DFT results

At the revPBE level, In3GaN4 [Pm] shows a computed energy gap of 0.00 eV.
At the PBE+D3 level, Be2Zn4S3Se3 [Cm, monoclinic] shows a computed energy gap of 2.26 eV.
Experiment gives bulk HfO2 (phase not stated) a band gap of 5.9 eV. According to HSE06@PBE, the (100) surface of HfO2 [P42/nmc] (5.4 Å film) has a computed energy gap of 4.20 eV.
As measured, bulk SnS2 (4-layer polytype, P63mc) has a band gap of 2.22 eV (optical absorption). According to HSEsol, a two-dimensional (2D) nanosheet of 4H-stannic sulfide [P6_3mc, hexagonal] (1 layer) has a computed energy gap of 2.35 eV.
According to HSEsol, Al3PAs2 [P3m1, trigonal] has a computed energy gap of 1.99 eV.
At the DFT-LDA level, a (010)-oriented surface of In3AlGaN2As3 [Cm, monoclinic] (3.9 Å film) shows a computed energy gap of 1.73 eV.
In experiments on bulk LiCl (NaCl structure, Fm-3m), the band gap is 9.5 eV (approximate value). According to r2SCAN+D4, a (11-20)-oriented surface of LiCl (lithium chloride) [P6_3mc, hexagonal] (9.8 Å film) has a computed energy gap of 6.64 eV.
At the HSE06@PBE level, ZrAsBr [P3m1] shows a computed energy gap of 2.02 eV.
At the GGA-PBE level, a two-dimensional (2D) nanosheet of WMoTe4 [Pmn2_1, orthorhombic] (4 layers) shows a computed energy gap of 0.00 eV.
According to vdW-DF-C09, a (110) film of VPtSi (about 8 Å thick (on the ordered crystal's own axes), with Nb for the outermost Si) has a computed energy gap of 0.00 eV.
According to PBE0@PBE, a (010)-oriented surface of LaTaO4 (lanthanum orthotantalate) [P2/c, monoclinic] (11.3 Å film) has a computed energy gap of 6.74 eV.
At the r2SCAN+D4 level, a two-dimensional (2D) nanosheet of AlCl3 (aluminium trichloride) [C2/m, monoclinic] (2 layers) shows a computed energy gap of 6.09 eV.
In the lab, bulk ZrTiO4 (alloy, Pbcn) shows a band gap of 3.65 eV (diffuse reflectance at room temperature). At the HSE level, a (100)-oriented surface of ZrTiO4 (zirconium titanate) [Pmn2_1, orthorhombic] (7.8 Å film) shows a computed energy gap of 5.51 eV.
According to HSE06@PBE, SnSi3O8 [Immm, orthorhombic] has a computed energy gap of 5.25 eV.
According to HSEsol, SbGa2AlP4 [C2, monoclinic] has a computed energy gap of 0.00 eV.
At the DFT-LDA level, BiSbTe3 [R3m, rhombohedral] (remark: doubtful: the gap is so narrow that the bands may be crossed or inverted) shows a computed energy gap of 0.03 eV.
Experimentally, Bi2Se3 (tetradymite, R-3m) has a band gap of 0.27 eV (298 K). At the PBE+D3(BJ) level, Bi2Se3 (dibismuth triselenide) [C2/m, monoclinic] shows a computed energy gap of 0.17 eV.
Experiment gives GaTe0.5Se0.5 (alloy, monoclinic, C2/m) a band gap of 1.8 eV (nanostructure, photoluminescence). According to HSE06@PBE, a sheet of Ga2TeSe [P3m1] (1 layer) has a computed energy gap of 1.93 eV.
When YTaO4 (P2/c) is measured, the optical gap is 5.1 eV (at an unstated temperature, from absorption and luminescence, on a powder). At the HSE06@PBE level, M'-YTaO4 [P2/c] shows a computed energy gap of 5.93 eV.
According to GGA-PBE, the (11-20) surface of InAlPAs [R3m] (6.2 Å film) has a computed energy gap of 0.53 eV.
According to r²SCAN, a (110)-oriented surface of ScGaAl2P4 [P4/mmm, tetragonal] (12.9 Å film) has a computed energy gap of 0.00 eV.
In the lab, GaAs0.6P0.4 (alloy, F-43m) shows a band gap of 1.91 eV (300 K). At the HSE06@PBE level, Ga5P2As3 [Imm2, orthorhombic] shows a computed energy gap of 1.80 eV.
As measured, WO3 (P21/c) has a band gap of 2.7 eV (indirect). At the GW (G₀W₀@PBE) level, WO3 [P4/nmm] shows a computed energy gap of 1.17 eV.
According to DFT-LDA, a (100)-oriented surface of InAl2AsSb2 [I-4m2, tetragonal] (6.4 Å film) has a computed energy gap of 0.00 eV.
According to HSE06@PBE, SnPbGe6Te8 [Cm, monoclinic] has a computed energy gap of 0.80 eV.
At the HSE level, a two-dimensional (2D) nanosheet of MnP2SnS6 shows a computed energy gap of 2.21 eV.
When Ga0.5In0.5As (alloy) is measured, the band gap is 0.8 eV (polycrystal, 100 K, direct, n = 5e16 to 2.5e18 cm-3, photoconductivity). According to GGA-PBE, InGaAs2 [Cm, monoclinic] has a computed energy gap of 0.00 eV.
According to vdW-DF-C09, a (100)-oriented surface of IrNiSi2 [Pmn2_1, orthorhombic] (7.0 Å film) has a computed energy gap of 0.00 eV.
Measurements on bulk EuO (Fm-3m) find a band gap of 1.12 eV (between 4f and 5d states). At the HSEsol level, a (001)-oriented surface of rock-salt europous oxide (5.1 Å film) shows a computed energy gap of 0.00 eV.
According to GGA-PBEsol, a (110)-oriented surface of RuNiGaAl [P4mm, tetragonal] (4.2 Å film) has a computed energy gap of 0.00 eV.
At the HSE level, a (100)-oriented slab of LaZnSbO (about 8 Å thick (on the ordered crystal's own axes), with P for the outermost Sb) shows a computed energy gap of 1.41 eV.
According to HSE06@PBE, WMoS3Se [Cm, monoclinic] has a computed energy gap of 1.38 eV.